Computed values

When Mn3Ni (P-6m2) is calculated with RPA@r²SCAN (remark: doubtful: it includes the strain energy of another functional's geometry), the formation energy is 0.06 eV/atom.
We ran LDA+SOC on 1T-NbS2 and found that its near-Fermi-level density of states (DOS, window half-width ≈ 0.4 eV) is 0.533 states/eV per atom.
When Pd2AuSn (Fm-3m) is calculated with SCAN, the average volume per atom is 16.5 Å3/atom.
We ran r²SCAN on Sc4RuCuAgGa (R3m) (1 + 1 superlattice) and found that its formation energy is -0.50 eV/atom.
When AgIn3As2Se2 (P-4m2) is calculated with PET-OMAD-S (machine-learned potential), the compression modulus is 52 GPa.
When ZrSnS2TeSe (Cc) (1 + 1 superlattice) is calculated with HSE06, the calculated band gap is 0.00 eV.
We ran PET-OMat-S (machine-learned potential) on wolframite-type MgWO4 and found that its average volume per atom is 11.5 Å3/atom. In the lab, it shows a volume of 11.00 Å³/atom (diffraction).
When TiCoSi (Pnma) is calculated with PBEsol, the average volume per atom is 12.6 Å3/atom.
We ran MACE-MPA-0 (machine-learned potential) on BaEuZn4Si3Ge (Amm2) (superlattice with 1/1 periodicity) and found that its compression modulus is 56 GPa.
When Sc3InSe3S3 (R3) (superlattice with 1/1 periodicity) is calculated with PET-OMat-S (machine-learned potential), the C44 is 29.88 GPa, the Γ-point frequency of the computational cell's topmost phonon branch is 293.6 cm⁻¹, the Poisson's ratio (Hill) is 0.327, the longitudinal sound speed in the polycrystalline material is 5.034 km s⁻¹, the transverse sound velocity v_t of the polycrystalline aggregate is 2.551 km s⁻¹ and the Debye temperature derived from elastic moduli is 297.6 K.
When GaP (P4_2/mnm) is calculated with r²SCAN, the average electron effective mass is 0.27 m_e. In the lab, GaP (F-43m) shows an electron mass of 0.25 m_e (n-type, cyclotron mass, B along [100], pulsed-field cyclotron resonance).
When TaPd3 (Pmmn) is calculated with SOGGA, the calculated band gap is 0.00 eV.